Relaxed structures from a DFT study of Bi on Li's site in LiNbO3 (R3c)

They can include metastable forms and reference structures, such as a clean host or a free molecule. Learned potentials proposed many of the starting structures, and made any amorphous part.

A periodic cell (BiLi15Nb16O48, charge +2), relaxed in DD-RSH-CAM:
80
Lattice="-5.1376 -8.8986 0 -10.2753 0 0 -5.1376 -2.9662 -9.2559" pbc="T T T"
Li -12.804 -7.368 -9.234
Li -7.753 -7.409 -9.236
Li -10.243 -3.016 -9.24
Nb -17.814 -10.346 -8.538
Nb -12.939 -10.261 -8.535
Nb -15.455 -6.084 -8.535
Nb -10.266 -5.931 -8.48
O -9.305 -10.653 -7.766
O -14.826 -4.408 -7.764
O -6.665 -2.747 -7.764
O -14.528 -10.561 -7.619
O -17.276 -8.831 -7.612
O -12.193 -8.832 -7.607
O -14.413 -7.311 -7.612
O -9.261 -7.272 -7.623
O -6.797 -6.155 -7.611
O -11.933 -6.143 -7.628
O -9.611 -4.392 -7.624
O -11.815 -2.814 -7.608
Li -10.244 -8.926 -7.002
Li -12.869 -4.454 -7.013
Li -7.685 -4.42 -7.006
Li -15.401 -8.901 -6.832
Nb -12.837 -7.409 -6.183
Nb -7.702 -7.416 -6.183
Nb -10.265 -2.965 -6.186
Nb -5.128 -2.966 -6.228
O -10.893 -10.316 -5.404
O -6.155 -4.282 -5.399
O -13.752 -3.198 -5.396
O -16.047 -10.345 -5.294
O -8.69 -8.773 -5.341
O -13.835 -8.735 -5.295
O -16.339 -7.62 -5.286
O -11.177 -7.599 -5.304
O -13.521 -5.883 -5.337
O -8.369 -5.88 -5.312
O -11.259 -4.316 -5.312
O -8.6 -3.142 -5.334
Li -12.795 -10.365 -4.672
Li -10.265 -5.931 -4.662
Li -5.163 -5.904 -4.666
Li -12.836 -1.52 -4.665
Nb -15.401 -8.897 -3.871
Nb -10.267 -8.868 -3.947
Nb -12.805 -4.463 -3.949
Nb -7.723 -4.463 -3.948
O -11.892 -9.143 -3.084
O -6.677 -5.734 -3.078
O -4.23 -4.632 -3.055
O -12.234 -2.922 -3.08
O -7.014 -2.913 -3.056
O -4.144 -1.359 -3.051
O -9.595 -7.378 -3.009
O -11.852 -5.79 -3.01
O -9.352 -4.635 -3.013
O -6.746 -9.116 -2.932
O -14.778 -7.398 -2.92
O -9.28 -1.298 -2.924
Li -12.83 -7.48 -2.327
Li -7.638 -7.391 -2.328
Li -5.129 -2.968 -2.344
Li -10.322 -2.93 -2.325
Nb -10.265 -5.931 -1.647
Nb -5.09 -5.771 -1.646
Nb -7.583 -1.597 -1.648
Nb -2.717 -1.527 -1.646
O -13.206 -8.832 -0.768
O -6.289 -7.032 -0.766
O -11.309 -1.939 -0.763
O -8.309 -8.884 -0.682
O -11.218 -7.248 -0.684
O -13.807 -6.152 -0.671
O -8.657 -6.092 -0.673
O -10.933 -4.458 -0.676
O -5.806 -4.333 -0.703
O -3.612 -2.869 -0.703
O -8.691 -2.76 -0.678
O -5.98 -1.705 -0.698
Bi -15.404 -8.899 -0.274
